First-principles data

When a (101)-oriented Ga6 Sr1 surface [P4/nbm, no. 125] (7.2 Å slab) is calculated with PBEsol, the calculated band gap is 0.00 eV.
When a (100)-oriented Au2 Ga2 Y1 surface [P4/nmm, no. 129] (4.3 Å slab) is calculated with PBEsol (remark: doubtful: the cells may differ in a second way, such as a distortion that only some of them made, so their differences needn't come from the stated change), the surface energy is 1.11 J/m2.
We ran PBEsol on Bi(Te) (next to 4 Ag and 2 Sb) in Ag3 Sb1 Te4 [C2/m, no. 12] (sublattice concentration 1/12) and found that its substitution energy is 0.41 eV.
We ran r²SCAN on the (010) surface of Sc2BiSbO8 [Cmmm] (10.4 Å film) (remark: doubtful) and found that its calculated band gap is 0.98 eV.
We ran HSE06 on a film, in (100) orientation, of Al1 Au2 Ca1 Ga1 (~8 Å thick, outermost Al replaced by Zn) and found that its calculated band gap is 0.00 eV.
When neutral V(Ge) (next to 4 Sn) in Ge3 Si1 Sn2 [I-4m2, no. 119] (30-site supercell, all Δμ = 0 relative to the elemental phases) is calculated with rev-vdW-DF2 (remark: doubtful: it includes the strain energy of another functional's geometry), the formation energy is 0.62 eV.
We ran r²SCAN on the (111) surface of YGa3 [Pm-3m] (9.7 Å film) and found that its work function is 3.91 eV.
When a film, in (11-20) orientation, of Au1 Ba3 (thickness t ≈ 14 Å) is calculated with r²SCAN, the density of states within about 0.2 eV of the Fermi level is 1.293 states/eV per atom.
We ran r²SCAN on C(N) (site 6 of 8) in N2 Sc1 Y1 [Pmm2, no. 25] (sublattice concentration 1/16) and found that its net spin moment of the cell is 1 μB and its largest spin moment on one atom is 0.558 μB.
We ran r²SCAN on neutral Se(Cl) in Cl2 Ni3 O10 Se4 [C2/m, no. 12] (periodic cell with 38 atoms) (remark: not the ground state) and found that its calculated widest gap near the Fermi level is 1.024 eV and its calculated gap between filled and empty levels is 0.285 eV.
We ran optB88-vdW on Pt(Ru) in Ni1 Rh1 Ru1 Ta1 [Pmmm, no. 47] (sublattice concentration 1/8) and found that its density of states within about 0.4 eV of the Fermi level is 0.804 states/eV per atom.
When Al1 Mg2 Zn2 [P4/mbm, no. 127] is calculated with HSEsol, the density of states within about 0.2 eV of the Fermi level is 0.324 states/eV per atom.
We ran HSE06 on Lu(Mn) in CrB-type MnB (x_Lu = 8.33%) and found that its density of states within about 0.4 eV of the Fermi level is 0.329 states/eV per atom, its spin polarisation near the Fermi level is -20.82 %, its net spin moment of the cell is 35.77 μB and its largest spin moment on one atom is 3.571 μB.
We ran LDA on Cd(Mg) (site 1 of 2) in ordered Mg0.5Hg0.5S [P1, no. 1] (sublattice concentration 1/8) (remark: doubtful: it includes the strain energy of another functional's geometry) and found that its substitution energy is 1.53 eV.
When a (110)-oriented Fe1 Mn1 Ni2 surface [Pmmm, no. 47] (6.0 Å slab) is calculated with PBEsol (remark: not the ground state), the work function is 4.84 eV.
When a neutral La-on-Ba antisite in Ba2LaFe3O9 [P-3m1] (45-atom cell) is calculated with HSE06, the density of states within about 0.4 eV of the Fermi level is 0.080 states/eV per atom, the spin polarisation near the Fermi level is 100 %, the net spin moment of the cell is 40 μB and the largest spin moment on one atom is 3.963 μB.
We ran HISS on a film, in (100) orientation, of Sb3 Sc2 Y1 (film thickness ~8 Å, {110}-oriented with respect to the parent cubic axes, Lu in place of the outermost Y) and found that its density of states within about 0.2 eV of the Fermi level is 0.084 states/eV per atom.
We ran HSE06+D3(BJ) on neutral Ga(Al) in ordered Ga0.5Al0.5Se0.5S0.5 [P-3m1, no. 164] (periodic cell with 32 atoms) and found that its calculated widest gap near the Fermi level is 1.951 eV and its calculated gap between filled and empty levels is 1.951 eV.
We ran PBEsol on Ruddlesden-Popper Sr2TiO4 and found that its calculated band gap is 1.97 eV. Measurements on Sr2TiO4 (I4/mmm) find a band gap of 3.33 eV (Ruddlesden-Popper n=1 layered perovskite, tetragonal, powder, UV-Vis diffuse reflectance).
When Hg(Au) in Au1 Fr1 Se1 [Cmcm, no. 63] (x_Hg = 25%) is calculated with r²SCAN, the lattice constant a is 7.351 Å, the lattice constant b is 8.796 Å, the lattice constant c is 7.374 Å, the mean distance from the doped site to its 2 nearest neighbours is 2.800 Å and the change in volume per atom is 2.648 %.
We ran r²SCAN on a (010)-oriented In5 La1 Rh6 surface [Cmmm, no. 65] (20.4 Å slab) and found that its density of states within about 0.2 eV of the Fermi level is 0.464 states/eV per atom.
We ran MACE-MPA-0 (machine-learned potential) on Mo2 V9 [C2/m, no. 12] and found that its bulk modulus is 201 GPa.
We ran HSE06 on Lu2SiO5 [P21/c] and found that its calculated widest gap near the Fermi level is 6.282 eV and its calculated gap between filled and empty levels is 6.282 eV. Experimentally, Lu2SiO5 (C2/c) has an optical gap of 6.6 eV (8 K).
We ran PBEsol on Al substituting for Ni in MgNiSi [P4/nmm] (1 in 8) and found that its density of states within about 0.4 eV of the Fermi level is 0.460 states/eV per atom.